Task: estimate the DFT (r2SCAN) result for the (010) surface of Ta3W2Mo2 (P-1) (6.0 Å film).
Answer: calculated energy gap 0.00 eV

Q: What does hybrid DFT (HSE06) give for a (110)-oriented Bi4Y5S surface (I4/m, no. 87) (13.6 Å film)?
A: The calculated energy gap is 0.00 eV.

Q: What does optB88-vdW give for Al2Sr3Ge4 (C2/m, no. 12)?
A: The calculated energy gap is 0.00 eV.

Q: What does DFT (PBEsol) give for the (001) face of CaPbO3 (calcium metaplumbate) (Pnma, no. 62) (11.3 Å film)?
A: The calculated energy gap is 0.71 eV.

Task: estimate the HISS result for a (100)-oriented PdCo3Fe4 surface (I4/mmm, no. 139) (5.8 Å film).
Answer: calculated energy gap 0.00 eV

Task: estimate the DFT (PBEsol) result for the (010) face of Pu (plutonium) (Fddd, no. 70) (12.4 Å film).
Answer: calculated energy gap 0.00 eV
As measured, bulk Pu (γ, orthorhombic, Fddd) has a band gap of 0 eV (metallic, no gap).

Task: estimate the hybrid DFT (HSE06) result for the (100) surface of HfVGa (P4/nmm) (7.4 Å film).
Answer: calculated energy gap 0.00 eV

Task: estimate the hybrid DFT (HSE06) result for the (010) surface of Rh6CuAl5 (Cmmm) (12.6 Å film).
Answer: calculated energy gap 0.00 eV

Q: What does HISS give for a (11-20)-oriented InZnPS surface (R3m, no. 160) (16.0 Å film)?
A: The calculated energy gap is 2.51 eV.

Q: What does DFT-LDA give for a (110)-oriented CdLi2Sb surface (Fm-3m, no. 225) (4.7 Å film)?
A: The calculated energy gap is 0.00 eV.

Q: What does SOGGA give for a (010)-oriented NiLu surface (Pnma, no. 62) (8.0 Å film)?
A: The calculated energy gap is 0.00 eV.

Q: What does TM give for a (0001) slab of PdCo3 (about 8 Å thick, with W for the outermost Pd)?
A: The calculated energy gap is 0.00 eV.

Q: What does rVV10 give for a (100)-oriented CdPb2SSe2 surface (Imm2, no. 44) (10.3 Å film)?
A: The calculated energy gap is 0.00 eV.

Q: What does DFT (PBEsol) give for a (001) film of MnAsSe (about 8 Å thick (on the ordered crystal's own axes), with Bi for the outermost As)?
A: The calculated energy gap is 0.00 eV.

Task: estimate the DFT-LDA result for a (110)-oriented AuRbSeS2 surface (C2/c, no. 15) (10.9 Å film).
Answer: calculated energy gap 1.63 eV

Task: estimate the PBEsol+SOC result for IrRhCoAl3 (P4mm).
Answer: calculated energy gap 0.00 eV

Task: estimate the r2SCAN+D3(BJ)-ATM+SOC result for TaTi5N6 (C2/m, no. 12).
Answer: calculated energy gap 0.00 eV

Q: What does HISS give for the (001) surface of scheelite-type ScVO4 (I41/a) (7.9 Å film)?
A: The calculated energy gap is 4.75 eV.
Experimentally, bulk ScVO4 (I41/amd) has an optical gap of 3.49 eV (77 K, lowest band of the luminescence excitation spectrum).

Task: estimate the DFT (r2SCAN) result for a (11-20)-oriented IrCdRbCl6 surface (P312, no. 149) (13.0 Å film).
Answer: calculated energy gap 1.32 eV

Task: estimate the hybrid DFT (HSE06) result for ScSeS (P21, no. 4) (remark: doubtful: the cell's symmetry or starting geometry may have kept it from a lower structure).
Answer: calculated energy gap 1.49 eV

Q: What does hybrid DFT (HSE06) give for a (010)-oriented ZnHgBe2Se4 surface (Cm, no. 8) (3.9 Å film)?
A: The calculated energy gap is 3.47 eV.

Q: What does DFT (PBEsol) give for a (110)-oriented HgCu2GeSe2Te2 surface (Fmm2, no. 42) (6.0 Å film)?
A: The calculated energy gap is 0.53 eV.

Q: What does DFT (PBEsol) give for a (010) slab of PdCa3 (about 10 Å thick)?
A: The calculated energy gap is 0.00 eV.

Q: What does N12 give for a (110)-oriented Ga2Zn3Mg3 surface (Cmcm, no. 63) (7.7 Å film)?
A: The calculated energy gap is 0.00 eV.

Task: estimate the HSE06+D3(BJ) result for a sheet of Ta2BSe2 (R-3m) (2 layers).
Answer: calculated energy gap 0.00 eV

Q: What does r2SCAN+SOC give for the (100) surface of LaSc2Ga4 (Immm) (8.1 Å film)?
A: The calculated energy gap is 0.00 eV.

Task: estimate the r2SCAN+D3(BJ)-ATM result for a (110)-oriented Si4C surface (I41/amd, no. 141) (9.9 Å film).
Answer: calculated energy gap 0.00 eV
When Si0.8C0.2 (alloy, amorphous) is measured, the band gap is 2.0 eV (film, plasma-deposited from SiH4 and C2H4).

Task: estimate the HISS result for a (10-10)-oriented GaPd2RhSc4 surface (R-3m, no. 166) (5.3 Å film).
Answer: calculated energy gap 0.00 eV

Q: What does GAM give for the (001) face of BaTiO3 (BTO) (C2/m, no. 12) (6.0 Å film)?
A: The calculated energy gap is 3.43 eV.
Measurements on BaTiO3 (perovskite) find a band gap of 3.2 eV (approximate, undoped).

Q: What does WC give for Sc4Rb3CsS8 (R3m, no. 160)?
A: The calculated energy gap is 1.75 eV.

Q: What does HSE12s give for RhAgRb2Cl6 (Fm-3m, no. 225)?
A: The calculated energy gap is 2.56 eV.

Q: What does DFT (r2SCAN) give for a (010)-oriented CdGePAs surface (Cc, no. 9) (4.1 Å film)?
A: The calculated energy gap is 1.27 eV.